Q: What does PBEsol+D3(BJ) give for a (11-20)-oriented As2K4Zn surface (R-3m, rhombohedral) (5.7-Å-thick slab)?
A: The CBM depth below vacuum is 0.64 eV.

Task: estimate the PBE+D3(BJ) result for Si substituting for Ga (site 4 of 4) in Ga4TeSe3 (P3m1) (6.25% Si).
Answer: length of lattice vector a 3.865 Å, length of lattice vector c 15.98 Å, average distance from the dopant site to its 4 nearest neighbors 2.400 Å and atomic volume change ΔΩ/Ω_0 -0.366 %

Q: What does MACE-MPA-0+D3(BJ) (machine-learned potential) give for In6O12W (R-3, rhombohedral)?
A: The atomic volume is 12.7 Å^3/atom.
Experimentally, In6O12W (R-3) has a volume of 12.19 Å³/atom (diffraction).

Q: What does DFT (PBE) give for delafossite copper indium oxide?
A: The atomic volume is 14.3 Å^3/atom.
In experiments on it, the volume is 13.60 Å³/atom (diffraction).